Simulation summary

When VSe (P63/mmc) (uniaxial strain ε = +2.4% along [1-100]) is calculated with DFT (PBEsol) (remark: not the ground state), the average volume per atom is 16.8 Å³ per atom. In experiments on unstrained VSe (P63/mmc), the volume is 16.59 Å³/atom (diffraction).
We ran DFT (r2SCAN) on Ni6In2SnSb (Pmm2) and found that its average volume per atom is 15.4 Å³ per atom.
We ran DFT (PBEsol) on YCo3B2 (P6/mmm) and found that its average volume per atom is 10.5 Å³ per atom. Experimentally, it has a volume of 11.18 Å³/atom (diffraction).
When La6HfNbBi10 (P-31m) is calculated with DFT (PBEsol), the average volume per atom is 28.9 Å³ per atom.
When C22F14 (C2/m) is calculated with DFT (LDA), the average volume per atom is 11.3 Å³ per atom. In experiments on it, the volume is 12.50 Å³/atom (diffraction).
When AuAgSn4 (I-4m2) is calculated with DFT (r2SCAN), the average volume per atom is 24.3 Å³ per atom.
When Pd5Cu3 (P4/mmm) is calculated with DFT (PBEsol), the average volume per atom is 13.4 Å³ per atom.
We ran DFT (PBEsol) on M-Nb2O5 (uniaxial strain ε = -1% along [110]) and found that its average volume per atom is 14.0 Å³ per atom. Experimentally, unstrained Nb2O5 (I4/mmm) has a volume of 14.29 Å³/atom (diffraction).